First-principles data

## V3SbO10 (#85)
r2SCAN+rVV10 results
minimum optical vibrational frequency: -189 1/cm
maximum phonon frequency ω_max at Γ (with NAC): 982 1/cm

## hexagonal lithium peroxide
HSE results
calculated VBM–CBM gap: 4.4 eV
observed: optical gap = 3.0 eV (powder, 295 K, UV/Vis diffuse reflectance)

## Sn4NiDy (#65)
r²SCAN results
remark: 4f moments left out
magnetic moment: 0.0 Bohr magnetons per atom

## Zn2SrOTe2 (#160)
r²SCAN results
calculated density: 5.39 g cm⁻³
energy relative to competing phases: 25 meV per atom
E_coh per atom: 3.40 eV per atom

## Tl2PdAs4Se6S2 (P-1), temperature: 300
r2SCAN+rVV10 results
c-axis κ_lat at 300 K from first-principles Boltzmann transport (r²SCAN): 0.28 W m-1 K-1

## IrRu2LaB2 (#65)
r²SCAN results
bulk modulus K: 232 GPa

## lanthanum indate (#148)
HSE results
calculated minimum direct band gap: 5.11 eV
calculated density: 6.69 g cm⁻³
energy relative to competing phases: 96 meV per atom

## BeTaB (#194), spin-orbit: if heavy
the bands' velocities (r2SCAN, with PBEsol's spin-orbit correction) results
Drude plasma energy at the r2SCAN level, with any correction for the spin-orbit interaction: 2.02 eV

## Cs4Ge3Si (P-43n)
r²SCAN results
modulus of rigidity (G): 6 GPa
E: 15 GPa

## Na2KPO4 (#14)
r²SCAN results
ΔEf: -2.4 eV per atom

## TeSe3 (#152)
r²SCAN results
V/N: 31 A^3/atom

## Ir3Ge2 (#164)
r²SCAN results
ΔEf: -0.2 eV per atom